Simulation summary

TM gives the Te_{As} defect (next to 4 In) in In4Ga3As3Sb4 (P1) (substituted fraction x = 1/6) (remark: doubtful: it includes the strain energy of another functional's geometry) an energy of substitution of 0.33 eV. HSE06 gives the V_{Mn}^× defect in manganese gallate (I-4) (35 atoms/cell) a calculated highest occupied to lowest unoccupied eigenvalue gap of 1.806 eV, a net spin magnetisation per cell of 18 Bohr magnetons and a largest atomic spin magnetic moment of 4.535 Bohr magnetons. HSE06@PBE predicts that ilmenite zinc metastannate has a calculated band gap of 3.32 eV. Measurements on it find an optical gap of 3.7 eV (at an unstated temperature, by optical absorption). r2SCAN gives a neutral Nb vacancy in a sheet of PtNb2S6 (27-atom cell) a vertical height h between the lowest and highest atoms of 3.762 Å, an average outward displacement of the defect's nearest neighbors of 0.029 Å and a maximum change in position of a host atom of 1.591 Å. r2SCAN gives the (100) surface of La2Y2Ge2O (I4/mmm) (6.8 Å film) a ⟨d_NN⟩ of 2.690 Å, a film thickness measured between the outermost atomic centers of 5.014 Å and a shortest interatomic distance d_min of 2.253 Å. PBEsol predicts that the P_{Sb} defect in Y3Cu3Sb4 (I-43d) (substituted fraction x = 1/16) has an energy of substitution of -0.01 eV. MS-PBEl gives a (100)-oriented Na4OI2 surface (I4/mmm) (thickness t = 4.6 Å) an ionization potential of 4.27 eV. LDA predicts that a neutral Ge vacancy (site 4 of 11) in SnGe15 (Amm2) (32-atom cell, Sn-rich) (remark: doubtful) has an energy of formation of 2.39 eV. HSE06 gives a (100)-oriented SrPdZnGe2 surface (I-4m2) (thickness t = 4.3 Å) (remark: doubtful: it includes the strain energy of another functional's geometry) an E_surf of 0.90 J/m². PBEsol gives Pb substituting for Al in ScAgCuAl (F-43m) (1 in 8) an energy of substitution of 0.69 eV. r2SCAN gives a (100)-oriented CsMgBi surface (P4/nmm) (thickness t = 12.5 Å) an electron affinity (EA) of 2.40 eV. MACE-MPA-0 (machine-learned potential) predicts that Sn2Si3Ge (P2_1) has a transverse acoustic velocity v_T in polycrystalline form of 2.024 km s⁻¹ and a θ_D from the mean sound velocity of 237.5 K. r2SCAN+SOC predicts that Pd substituting for Cu in RuCu3Al8 (Pm-3m) (1 in 6) has a density of states N(E) averaged over approximately E_F ± 0.4 eV of 0.400 states/eV per atom. MACE-MPA-0 (machine-learned potential) gives barium orthogermanate (I4/mmm) a V/N of 15.4 Å³ per atom. SevenNet-l3i5 (machine-learned potential) predicts that CsTiO6I (P312) has an elastic stiffness constant C44 of 9.92 GPa, a ν_H of 0.320, a v_L (polycrystal) of 4.293 km s⁻¹, a transverse acoustic velocity v_T in polycrystalline form of 2.210 km s⁻¹ and a θ_D from the mean sound velocity of 281.0 K. vdW-DF-cx gives Ca6SnGeO2 (Pmma) a calculated band gap of 0.00 eV. PBEsol+DMFT gives NiCu8 (I4/mmm) a largest long-lived d-shell local moment in the paramagnetic state of 0.092 Bohr magnetons, an instantaneous d-shell moment (maximum over sites) of 0.959 Bohr magnetons and a QP mass enhancement of 1.157. r2SCAN gives the Ag_{Pt}^× defect (next to 2 Ag, 2 Hf and 8 Pt) in HfPt6Ag (P4/mmm) (32 atoms/cell) an average outward displacement of the defect's nearest neighbors of 0.010 Å and a maximum change in position of a host atom of 0.051 Å. r2SCAN gives the Ge_{P} defect (site 3 of 3) in CuSi2P3 (Cc) (substituted fraction x = 1/18) an a-axis lattice constant of 6.404 Å, a unit cell dimension b of 11.16 Å, a unit-cell edge length c of 6.413 Å, an average bond length at the dopant site (4 nearest neighbors) of 2.346 Å and a relative change in volume per atom of 0.922 %. PBEsol gives Si substituting for P (next to 3 B and 1 Ga) in GaB2P2Sb (P3m1) (1 in 8) a calculated highest occupied to lowest unoccupied eigenvalue gap of 0.000 eV. r2SCAN gives a (110)-oriented MgFeRhPt surface (F-43m) (thickness t = 8.6 Å) a density of states N(E) averaged over approximately E_F ± 0.2 eV of 0.407 states/eV per atom, a spin polarisation near the Fermi level of -50.36 % and a largest atomic spin magnetic moment of 3.481 Bohr magnetons. rVV10 predicts that the Co_{Pt} defect in PtN2O2 (R-3m) (substituted fraction x = 1/7) (remark: doubtful: the cell isn't fully relaxed) has an energy of substitution of -1.01 eV. r2SCAN+D3(BJ)-ATM+SOC predicts that the V_{C}^× defect (next to 6 W) in Ti2W2C3 (R3m) (28 atoms/cell) (remark: doubtful: the average over energy may be far from the value at the Fermi level itself, and can even change the other way) has a density of states N(E) averaged over approximately E_F ± 0.4 eV of 0.368 states/eV per atom. vdW-DF2 predicts that the N_{O} defect (site 4 of 7) in Mg4Zn3O7 (Imm2) (N doping level: 7.14%) has a calculated largest spacing between adjacent energy levels near the Fermi level of 1.852 eV and a calculated highest occupied to lowest unoccupied eigenvalue gap of 0.088 eV. r2SCAN gives a neutral Cs interstitial in Cs2Hg3Se4 (C2/m) (36-atom cell, from the pure elements) (remark: doubtful: it includes the strain energy of another functional's geometry) an energy of formation of 0.85 eV. HSE06 gives the V_{Al}^× defect (site 3 of 3) in La2Cu3ZnAl4 (P-4m2) (30-atom supercell, referenced to the pure elements) (remark: doubtful: it includes the strain energy of another functional's geometry) an energy of formation of 1.78 eV. LDA gives Li2H6PtO6 (P-3) a calculated largest spacing between adjacent energy levels near the Fermi level of 2.481 eV and a calculated highest occupied to lowest unoccupied eigenvalue gap of 2.481 eV. r2SCAN+SOC predicts that a (010)-oriented Ag5Cu4 surface (Fmm2) (thickness t = 17.6 Å) has a density of states N(E) averaged over approximately E_F ± 0.2 eV of 0.251 states/eV per atom. MACE-MPA-0 (machine-learned potential) predicts that Ba4Ir2O9 (P-3m1) has a Voigt–Reuss–Hill shear modulus of 41.01 GPa, a Young's modulus (Voigt–Reuss–Hill average) of 103.9 GPa, an elastic stiffness constant C11 of 141.2 GPa, an elastic stiffness constant C12 of 55.21 GPa, an elastic stiffness constant C13 of 48.44 GPa and an elastic stiffness constant C33 of 96.39 GPa. r2SCAN gives a (110)-oriented Ti2Ni2AlBi surface (I-42d) (thickness t = 10.3 Å) an electron affinity (EA) of 3.96 eV. HISS predicts that a (10-10)-oriented AuBi2Sb surface (R-3m) (thickness t = 7.4 Å) has a density of states N(E) averaged over approximately E_F ± 0.2 eV of 0.217 states/eV per atom. PET-OMAD-S (machine-learned potential) predicts that Ag3ZnIn3 (P6_3/mmc) has a formation enthalpy of 0.01 eV/atom.